γ-GeSi₂N₄ by PBE => V/N 9.0 Å3/atom
Cs2RhPb4 (I4/mcm) by r²SCAN => crystal density 6.56 g cm⁻³, total DOS at the Fermi energy 0.62 per eV per atom
Co2F7 (P21) by r²SCAN => V/N 11.8 Å3/atom
monoclinic LiAg₂F₆ (Pc) by r²SCAN => V/N 13.1 Å3/atom
tetragonal Sc₂Ta₂Os₂Pt (I4/mmm) by r²SCAN => crystal density 14.52 g cm⁻³, ΔE vs. competing phases 14 meV/atom, cohesive energy per atom 7.29 eV atom⁻¹, total DOS at the Fermi energy 0.31 per eV per atom
monoclinic Sr₂Lu₆O₁₁ (C2/m) by r²SCAN => r2SCAN electronic dielectric constant 3.88
Na2(HF)4F2·H2O (C2) by r²SCAN+rVV10 => formation energy from the elements -1.93 eV atom⁻¹
rhombohedral Cu₃FeS₈ (R-3) by PBE => crystal density 4.49 g cm⁻³, ΔE vs. competing phases 38 meV/atom, cohesive energy per atom 3.53 eV atom⁻¹, total DOS at the Fermi energy 0.38 per eV per atom [experimental value: Cu3FeS8 (fukuchilite, pyrite group, Pa-3): density 4.8 g/cm³ (calculated from X-ray cell)]
CsSnF5 (P4/mmm) by PBE0 => calculated Eg (direct) 7.91 eV, crystal density 3.80 g cm⁻³, ΔE vs. competing phases -40 meV/atom
monoclinic Zn(OH)₂ (Cm) by HSE06 => calculated Eg (direct) 4.71 eV
rhombohedral K₂BiScTe₄ (R-3m) by HSE06 with spin-orbit coupling => calculated bandgap energy 0.80 eV
monoclinic Hf₄NiSi₄ (C2/m) by r²SCAN => V/N 16.1 Å3/atom
cubic LiTaIrIn (F-43m), start: HSE06 by GW (G₀W₀@HSE06) => calculated bandgap energy 1.26 eV
rhombohedral Zr₂MnFe₃ (R-3m) by r²SCAN => μ₀H_A (r²SCAN) 1.3 T, r²SCAN magnetic hardness parameter 0.85, BH_max limit from the r2SCAN functional 165 kJ/m³, μ_0M (r2SCAN) 0.91 T
orthorhombic ThGeTe₄ (Cmc2₁) by r²SCAN+rVV10 => total magnetic moment per atom 0.00 μB per atom
orthorhombic Co₄InSe₄ (Cmmm) by r²SCAN => crystal density 5.59 g cm⁻³, ΔE vs. competing phases 151 meV/atom, cohesive energy per atom 3.70 eV atom⁻¹, total DOS at the Fermi energy 0.41 per eV per atom
Li2PbF6 (P-31m) by HSE06 => formation energy from the elements -2.50 eV atom⁻¹
monoclinic MnPd₂O₆ (Pm) by r²SCAN+U (remark: the magnetic order is undecided) => site magnetic moment (max.) 2.75 μ_B, magnetization 0.36 T, energy change from FM to the most stable non-FM ordering 0.0 meV per magnetic atom
trigonal Li₂SnN₂ (P-3m1) by r²SCAN => total magnetic moment per atom 0.00 μB per atom
rhombohedral NaSbS₂ (R-3m) by r²SCAN => V/N 22.9 Å3/atom [experimental value: NaSbS2 (P-1): volume 23.95 Å³/atom (diffraction)]
tetragonal CeOs₄B₄ (P4₂/n) by r²SCAN => V/N 12.7 Å3/atom
orthorhombic Cs₂BiCl₅ (Cmcm) by r²SCAN+rVV10 => formation energy from the elements -1.85 eV atom⁻¹
cubic Pd₃Cu (Pm-3m) by PBE => total magnetic moment per atom 0.00 μB per atom
MnCl2 (I-42d) by r²SCAN+U => V/N 28.2 Å3/atom
monoclinic InNbO₃ (C2/m) by PBE => calculated Eg (direct) 1.58 eV
Sr2YNbO6 (P21/c) by HSE06 => formation energy from the elements -3.21 eV atom⁻¹
Rb2Te7 (R-3) by r²SCAN+rVV10 => calculated bandgap energy 0.43 eV
orthorhombic Li₂AgNbO₄ (Pmn2₁) by r²SCAN => modulus of rigidity (G) 21.1 GPa, Young's modulus 57 GPa
orthorhombic TiRhBe₄ (Cmmm) by r²SCAN => crystal density 4.90 g cm⁻³, cohesive energy per atom 4.58 eV atom⁻¹, total DOS at the Fermi energy 0.56 per eV per atom
ScRu4Si3 (Im-3m) by r²SCAN => crystal density 8.46 g cm⁻³, cohesive energy per atom 6.15 eV atom⁻¹, total DOS at the Fermi energy 0.19 per eV per atom
tetragonal TlLaCu₂O₄ (P4/mmm) by r²SCAN+rVV10 => modulus of rigidity (G) 48 GPa, Young's modulus 126 GPa
tetragonal RbCuMoS₄ (I-4) by r²SCAN+rVV10 => crystal density 3.60 g cm⁻³, ΔE vs. competing phases 13 meV/atom, cohesive energy per atom 4.18 eV atom⁻¹